First-principles data

Measurements on P4O10 (hexagonal, R3c) find a formation enthalpy of -2984 kJ/mol (298 K). We ran DFT (r2SCAN) on P2O5 (space group C2221) and found that its E_form is -2.06 eV atom⁻¹.
When Cr3Fe3Ga2B (space group P-62m, No. 189) is calculated with DFT (r2SCAN), the total magnetic moment per atom is 0.00 μB/atom.
When YNbF6 (space group P21/m) is calculated with r2SCAN+rVV10, the cell volume per atom is 14.6 A^3/atom.
We ran r2SCAN+U on FeOsO4 (space group P21212) and found that its calculated VBM–CBM gap is 0.37 eV.
When MgGa2TiO6 (space group P-3m1) is calculated with DFT (r2SCAN), the E_form is -2.52 eV atom⁻¹.
When Bi2CdSe4 (space group R-3m, No. 166) is calculated with r2SCAN+rVV10, the E_form is -0.52 eV atom⁻¹.
When Zr2Nb5WFe11 (space group P-6m2, No. 187) is calculated with DFT (r2SCAN) (remark: the magnetic order is undecided), the total magnetic moment per atom is 1.17 μB/atom.
We ran r2SCAN+rVV10 on Sc2O2Se (space group P-3m1, No. 164) and found that its shear modulus is 79 GPa and its elastic modulus (E) is 199 GPa.
When MnV4O5 (space group R-3m, No. 166) is calculated with r2SCAN+U, the E_form is -2.09 eV atom⁻¹.
We ran diffusion Monte Carlo on cohesion (with LDA's fixed nodes) on Y4Zr4O5N4I6 (space group Immm, No. 71) and found that its E_coh (DMC) is 6.12 eV atom⁻¹.
When the ZrTaN3(110) surface (space group Pnma, No. 62) is calculated with DFT (r2SCAN), the ionization potential is 6.00 eV.
We ran r2SCAN+rVV10 on La2Ni2Se5 (space group Pbam, No. 55) and found that its E_form is -1.27 eV atom⁻¹.
Measurements on VTe (P63/mmc) find a volume of 20.61 Å³/atom (diffraction). When VTe (space group P4/nmm, No. 129) is calculated with r2SCAN+rVV10, the cell volume per atom is 25.6 A^3/atom.
We ran r2SCAN+rVV10 on NbWS5 (space group P-1, No. 2) and found that its cell volume per atom is 19.2 A^3/atom.
When Cd5TeSe4 (space group Imm2) is calculated with r2SCAN+rVV10, the total magnetic moment per atom is 0.00 μB/atom.
When Sc7Ni3P3S5 (space group Pmm2) is calculated with DFT (r2SCAN), the E_form is -1.71 eV atom⁻¹.
We ran hybrid DFT (HSE06) on LaTcO2N (space group Pna21) and found that its calculated VBM–CBM gap is 1.60 eV.
Measurements on SrI2 (Pbca) find a density of 4.55 g/cm³ and a cohesive energy of 3.23 eV per atom (heats of formation). We ran DFT (r2SCAN) on SrI2 (space group P42/nmc) and found that its mass density is 4.35 g/cm3 and its cohesive energy Ec is 3.34 eV atom⁻¹.
When Hf3Nb2Fe5Sb5 (space group Imm2, No. 44) is calculated with r2SCAN+Gutzwiller, the mass enhancement in the Gutzwiller approximation is 1.16 and the single-component local moment m_rms of the most magnetic site within the Gutzwiller approximation (GA) is 1.62 μB.
When Ti3CuC2 MAX phase is calculated with DFT (r2SCAN) (remark: the magnetic order is undecided), the largest local moment is 0.10 μB, the Js is 0.10 T, the magnitude of the spin polarisation of the Fermi-level density of states is 34 % and the energetic preference for ferromagnetism over the lowest-lying alternative ordering is 3.2 meV per magnetic atom.
We ran the learned potential PET-MAD, at its own relaxed structure and not DFT's on Zr2GeN4 (space group P-4m2, No. 115) and found that its volume after relaxation with a machine learning potential is 12.42 A^3/atom, its MLFF-predicted E_form after MLFF relaxation is -1.189 eV atom⁻¹ and its ML-potential decomposition energy (negative if stable, all structures relaxed with the same potential) is 79 meV per atom.
When AgRuTaO5 (space group Pca21) is calculated with DFT (r2SCAN), the E_form is -1.76 eV atom⁻¹.
We ran r2SCAN+U on CuCoB2O5 (space group C2/c, No. 15) and found that its largest local moment is 2.60 μB, its Js is 0.00 T and its energetic preference for ferromagnetism over the lowest-lying alternative ordering is -7 meV per magnetic atom.
When SmCr2Si2 (space group P4/nmm, No. 129) is calculated with r2SCAN+DMFT at 600 K with a fixed double counting (remark: 4f levels left out), the spectral weight on magnetic ions normalised to the total at the poorer edge of the DMFT energy gap, assigned 0 if there is no gap or a broad band sets it is 0.00 %.